{"compound": "AgCu₂TaTe₄", "space_group": "P4̄2m", "system": "temperature: 300", "method": "r²SCAN", "phonon thermal conductivity along the c axis at 300 K from r2SCAN Boltzmann transport calculations [W/(m·K)]": 2.48}
{"compound": "Tl2PtAs4Se8", "space_group": "P-1", "system": "temperature: 300", "method": "r2SCAN+rVV10", "phonon thermal conductivity along the c axis at 300 K from r2SCAN Boltzmann transport calculations [W/(m·K)]": 0.21}
{"compound": "ordered Mg₀.₅Zn₀.₅Te", "space_group": "P4̄m2", "system": "temperature: 300", "method": "r2SCAN+rVV10", "phonon thermal conductivity along the c axis at 300 K from r2SCAN Boltzmann transport calculations [W/(m·K)]": 10.54, "isotope effect P = κ_pure/κ_nat − 1 on the lattice thermal conductivity at 300 K in vdW-corrected r2SCAN [%]": 3.7}
{"compound": "Ca₂Mo₃O₈", "space_group": "P6₃mc", "system": "temperature: 300, grain: 20", "method": "r²SCAN", "phonon thermal conductivity along the c axis at 300 K from r2SCAN Boltzmann transport calculations [W/(m·K)]": 7.58}
{"compound": "ZnSi₃ON₄", "space_group": "Cc", "system": "temperature: 300, grain: 20", "method": "r²SCAN", "phonon thermal conductivity along the c axis at 300 K from r2SCAN Boltzmann transport calculations [W/(m·K)]": 22.63}
{"compound": "AuS", "space_group": "P21/c", "system": "temperature: 300", "method": "r2SCAN+rVV10", "phonon thermal conductivity along the c axis at 300 K from r2SCAN Boltzmann transport calculations [W/(m·K)]": 11.78}
{"compound": "InAl3As4", "space_group": "R3m", "system": "temperature: 300", "method": "r2SCAN+rVV10", "phonon thermal conductivity along the c axis at 300 K from r2SCAN Boltzmann transport calculations [W/(m·K)]": 14.09}
{"compound": "zinc-blende ZnS", "space_group": "F4̄3m", "system": "temperature: 300, grain: 20", "method": "r²SCAN", "phonon thermal conductivity along the c axis at 300 K from r2SCAN Boltzmann transport calculations [W/(m·K)]": 36.10, "observed": "thermal conductivity = 0.26 W/(cm K) (zincblende, 300 K)"}
{"compound": "2H-tungsten sulfoselenide", "system": "temperature: 300", "method": "r2SCAN+rVV10", "phonon thermal conductivity along the c axis at 300 K from r2SCAN Boltzmann transport calculations [W/(m·K)]": 3.24, "isotope effect P = κ_pure/κ_nat − 1 on the lattice thermal conductivity at 300 K in vdW-corrected r2SCAN [%]": 7.7}
{"compound": "Ag₂MgSnTe₄", "space_group": "I4̄", "system": "temperature: 300", "method": "r²SCAN", "phonon thermal conductivity along the c axis at 300 K from r2SCAN Boltzmann transport calculations [W/(m·K)]": 1.23}
{"compound": "Sr2PrY2As4Br", "space_group": "P63/mmc", "system": "temperature: 300", "method": "r2SCAN+rVV10", "phonon thermal conductivity along the c axis at 300 K from r2SCAN Boltzmann transport calculations [W/(m·K)]": 1.76}
{"compound": "chalcopyrite BeGeAs₂", "system": "temperature: 300", "method": "r2SCAN+rVV10", "phonon thermal conductivity along the c axis at 300 K from r2SCAN Boltzmann transport calculations [W/(m·K)]": 45.92, "isotope effect P = κ_pure/κ_nat − 1 on the lattice thermal conductivity at 300 K in vdW-corrected r2SCAN [%]": 5.6}
{"compound": "B₂AsP", "space_group": "I4̄2d", "system": "temperature: 300", "method": "r²SCAN", "phonon thermal conductivity along the c axis at 300 K from r2SCAN Boltzmann transport calculations [W/(m·K)]": 263.31, "relative increase in r²SCAN κ_lat at T = 300 K on removing phonon-isotope scattering [%]": 4.3}
{"compound": "Rb₂ZnSiTe₄", "space_group": "I4̄2m", "system": "temperature: 300", "method": "r²SCAN", "phonon thermal conductivity along the c axis at 300 K from r2SCAN Boltzmann transport calculations [W/(m·K)]": 1.80}
{"compound": "Ag₂In₂Te₃Se", "space_group": "C2", "system": "temperature: 300", "method": "r²SCAN", "phonon thermal conductivity along the c axis at 300 K from r2SCAN Boltzmann transport calculations [W/(m·K)]": 1.52}
{"compound": "half-Heusler TaFeSb", "system": "temperature: 300", "method": "r²SCAN", "phonon thermal conductivity along the c axis at 300 K from r2SCAN Boltzmann transport calculations [W/(m·K)]": 31.01, "observed": "thermal conductivity = 8.8 W/(m K) (polycrystal, 295 K, laser flash)"}